Calculated properties

compound; space group; method; a-axis length [Å]; b lattice parameter [Å]; length of lattice vector c [Å]; measured
orthorhombic W₂BiSmO₉; Pnma; HSEsol; 32.280; 5.628; 3.947; a = 32.38, b = 5.664, c = 3.996 Å (293 K, diffraction, on the paper's own axes)
orthorhombic NiSO₄; Cmcm; vdW-DF-cx; 5.180; 7.814; 6.232; a = 5.155, b = 7.842, c = 6.338 Å (diffraction, on the paper's own axes)